Simulation summary

Q: What does PBE give for a sheet of SiSSe (on the lattice of GeSSe)?
A: The lowest ω_opt(Γ) (< 0 if imaginary) is 161.1 1/cm.

Q: What does MACE-MPA-0 (machine-learned potential) give for Ba3ZrRu2O9 (P4/mmm, no. 123)?
A: The G_H is 71.39 GPa, the Young's modulus E in the Hill approximation is 185.8 GPa, the C11 is 243.2 GPa, the C12 is 103.7 GPa, the C13 is 113.9 GPa and the C33 is 257.1 GPa.

Task: estimate the r2SCAN result for Ru2CoPtAl4 (Cmmm).
Answer: average volume per atom 13.1 Å3/atom

Task: estimate the PBEsol+D3(BJ) result for B2 AgMg (Pm-3m).
Answer: N(E) within ~0.2 eV of E_F 0.276 states/eV per atom, mean Fermi velocity ⟨v_F⟩ 12.98 10⁵ m/s, G_H 36.58 GPa, Young's modulus E in the Hill approximation 95.89 GPa, C11 103.8 GPa and C12 74.61 GPa
When it is measured, the C11 is 84 GPa (B2, single crystal, 298 K) and the C12 is 59.3 GPa (beta', single crystal, 77 K).

Q: What does PBE give for Cu2OSe (P3m1, no. 156)?
A: The N(E) within ~0.4 eV of E_F is 0.519 states/eV per atom.

Task: estimate the PBEsol result for La2ScVO6 (P4/mmm, no. 123) (cell parameters taken from La2ScAlO6).
Answer: N(E) within ~0.2 eV of E_F 0.298 states/eV per atom, spin polarization near the Fermi level 75.41 % and largest atomic spin magnetic moment 1.386 μB

Task: estimate the PW91 result for Li2Au (R3m, no. 160).
Answer: average volume per atom 17.5 Å3/atom

Q: What does SevenNet-0 (machine-learned potential) give for ordered Hf0.5Ti0.5N (Cm, no. 8)?
A: The average volume per atom is 10.7 Å3/atom.

Task: estimate the PET-OMAD-S+D3(BJ) (machine-learned potential) result for Ga5AlN6 (P3m1, no. 156).
Answer: average volume per atom 11.0 Å3/atom

Q: What does PBE give for Lu2TaNbO8 (C2, no. 5)?
A: The effective mass of electrons is 3.26 m_0.

Task: estimate the PBE result for Zr3PtS8 (R-3m, no. 166).
Answer: formation enthalpy -1.16 eV/atom

Task: estimate the CHGNet 0.3.0 (machine-learned potential) result for Si2CGe (P3m1) (at 8 GPa) (remark: doubtful: it relaxed to a cell whose proportions differ from the given one's by over 8%).
Answer: average volume per atom 13.5 Å3/atom

Task: estimate the PBE+D3(BJ) result for ZnGeN2 (P-6m2, no. 187).
Answer: length of lattice vector a 3.298 angstrom, ρ 5.436 g/cm³, average nearest-neighbour interatomic distance 1.904 angstrom, shortest center-to-vertex distance in the Ge coordination polyhedron 1.904 angstrom and distance from germanium to the furthest atom in its first coordination sphere 1.904 angstrom

Task: estimate the MACE-MPA-0+D3(BJ) (machine-learned potential) result for 15R-ZnS (R3m, no. 160).
Answer: average volume per atom 19.5 Å3/atom
Experiment gives it a volume of 19.85 Å³/atom (15-layer polytype, diffraction).

Q: What does GFN1-xTB (tight binding) give for moissanite-6H (SiC) (+1.5% (0001) biaxial strain)?
A: The calculated E_g^dir is 2.963 eV.
In experiments on unstrained SiC (cubic, F-43m), the smallest direct gap is 6.0 eV (300 K).

Task: estimate the PBE result for ordered Si2.25Ge0.75N4 (P1, no. 1) (-1% (100) biaxial strain).
Answer: calculated E_g^dir 4.009 eV

Q: What does HSE06 give for Ba3ZrTi2O9 (Pmm2, no. 25)?
A: The calculated energy gap is 3.65 eV.

Task: estimate the r2SCAN result for ordered Sn0.25Si0.75O2 (Fmm2, no. 42) (remark: doubtful).
Answer: direction-averaged hole mass m_h (harmonic mean) 2.024 m_0

Q: What does PBEsol give for La2ScGaO6 (P21/c, no. 14)?
A: The lowest ω_opt(Γ) (< 0 if imaginary) is 86.54 1/cm.

Q: What does PBE give for GeSi2N4 (Cc) (-2% biaxial strain in the (001) plane)?
A: The distance from germanium to the furthest atom in its first coordination sphere is 1.844 angstrom and the out-of-plane strain ε_⊥ for the (001) orientation is 1.177 %.

Q: What does PBEsol give for NaCd (Pmmn, no. 59)?
A: The length of lattice vector a is 3.138 angstrom, the cell length b is 5.157 angstrom, the unit-cell edge length c is 5.954 angstrom, the ρ is 4.667 g/cm³, the average nearest-neighbour interatomic distance is 3.137 angstrom and the shortest center-to-vertex distance in the Na coordination polyhedron is 3.137 angstrom.

Q: What does r2SCAN give for BiP3Se2Te4 (Imm2, no. 44)?
A: The length of lattice vector a is 4.080 angstrom, the cell length b is 5.938 angstrom, the unit-cell edge length c is 21.27 angstrom, the ρ is 6.252 g/cm³ and the average nearest-neighbour interatomic distance is 2.786 angstrom.

Q: What does PBE give for NaLiNb2O6 (R3, no. 146)?
A: The direction-averaged hole mass m_h (harmonic mean) is 2.891 m_0.

Task: estimate the HSE06@PBE result for NaAgLi2H8N4 (C2, no. 5) (+3.6% strain along [001], no Poisson relaxation).
Answer: calculated energy gap 3.52 eV

Task: estimate the PBE result for WGe2 (I4/mmm, no. 139) (P = 1.5 GPa).
Answer: average volume per atom 15.4 Å3/atom

Task: estimate the WC result for LaCu2 (P6/mmm, no. 191).
Answer: N(E) within ~0.2 eV of E_F 0.621 states/eV per atom and mean Fermi velocity ⟨v_F⟩ 5.355 10⁵ m/s

Q: What does PBE+D3(BJ) give for HfS2 (P-3m1) (on the lattice of HfSe2)?
A: The average nearest-neighbour interatomic distance is 2.570 angstrom and the avg. NN distance at the S site (3 neighbors) is 2.570 angstrom.

Q: What does PET-OMAD-S (machine-learned potential) give for Y3TlZnP4 (P-43m, no. 215) (-0.8% (001) biaxial strain)?
A: The average volume per atom is 28.8 Å3/atom.

Q: What does CHGNet 0.3.0 (machine-learned potential) give for Hf2TiNbO8 (Cm, no. 8)?
A: The average volume per atom is 14.0 Å3/atom.

Task: estimate the rev-vdW-DF2 result for NbReS2Se2 (P3m1, no. 156).
Answer: N(E) within ~0.4 eV of E_F 0.737 states/eV per atom, spin polarization near the Fermi level 5.55 % and largest atomic spin magnetic moment 0.414 μB

Task: estimate the LDA result for CoAgAl2 (P4/mmm, no. 123) (+2% strain along [001], no Poisson relaxation).
Answer: N(E) within ~0.2 eV of E_F 0.470 states/eV per atom, mean Fermi velocity ⟨v_F⟩ 4.616 10⁵ m/s, spin polarization near the Fermi level -1.66 % and largest atomic spin magnetic moment 0.338 μB

Q: What does r2SCAN give for ordered Ta0.5Nb0.5N (P-3m1, no. 164)?
A: The calculated energy gap is 0.00 eV.